{"formula": "CuInZrSe3 (copper indium zirconium selenide)", "sg": "P21/m, #11", "xc": "r2SCAN+rVV10", "remark": "doubtful: the gap is so narrow that the bands may be inverted", "harmonic average of the effective mass of holes over crystal directions [m_e]": 0.416}
{"formula": "Tl4Bi intermetallic", "sg": "P-3m1, #164", "xc": "PBEsol", "remark": "without LO-TO splitting", "top zone-centre optical mode [1/cm]": 82}
{"formula": "ordered Hf3Sc0.5In0.5N", "sg": "Amm2, #38", "xc": "HSE12", "volume per atom [Å³/atom]": 18.3}
{"formula": "Heusler MnCo2Si", "sg": "Fm-3m", "case": "+3% biaxial strain in the (110) plane", "xc": "MACE-MPA-0 (machine-learned potential)", "lowest ω_opt(Γ) (< 0 if imaginary) [1/cm]": 187.7}
{"formula": "Zn2SSe", "sg": "P-4m2", "xc": "PBEsol", "volume per atom [Å³/atom]": 20.7}
{"formula": "magnesium monosulfide", "sg": "P42/mnm, #136", "xc": "r2SCAN", "volume per atom [Å³/atom]": 23.5, "measured": "MgS (Fm-3m): volume 17.61 Å³/atom (diffraction)"}
{"formula": "MnRhF6 (manganese rhodium fluoride)", "sg": "R-3, #148", "case": "on the lattice of CoRhF6", "xc": "PBEsol", "remark": "without LO-TO splitting", "top zone-centre optical mode [1/cm]": 524}
{"formula": "GeInTe", "sg": "R-3m, #166", "xc": "r2SCAN+rVV10", "volume per atom [Å³/atom]": 31.1}
{"formula": "ordered AlP0.2As0.2Sb0.6", "sg": "Imm2, #44", "case": "at 1 GPa", "xc": "SevenNet-l3i5+D3(BJ) (machine-learned potential)", "volume per atom [Å³/atom]": 25.5}
{"formula": "Fe2Pt intermetallic", "sg": "Cmmm, #65", "xc": "PBEsol", "volume per atom [Å³/atom]": 12.8}
{"formula": "PbSi5 (lead silicide)", "sg": "C2/m, #12", "case": "+2.4% biaxial strain in the (001) plane", "xc": "HSE06", "computed bandgap energy [eV]": 0.68}
{"formula": "Cu2VTeS3", "sg": "Cm", "case": "+1.5% biaxial strain in the (001) plane, other dimensions held", "xc": "rVV10", "remark": "without LO-TO splitting", "top zone-centre optical mode [1/cm]": 443}
{"formula": "BCaIr2P", "sg": "I4mm, #107", "xc": "optB86b-vdW", "ΔEf [eV atom⁻¹]": -0.71}
{"formula": "Lu3AgO6 (lutetium silver oxide)", "sg": "P-1, #2", "xc": "r2SCAN+rVV10", "volume per atom [Å³/atom]": 12.6}
{"formula": "xenon(II) fluoride", "sg": "I4/mmm, #139", "xc": "rVV10", "volume per atom [Å³/atom]": 20.4}
{"formula": "SnSi5", "sg": "Imm2", "xc": "GLLB-SC", "computed bandgap energy [eV]": 0.66}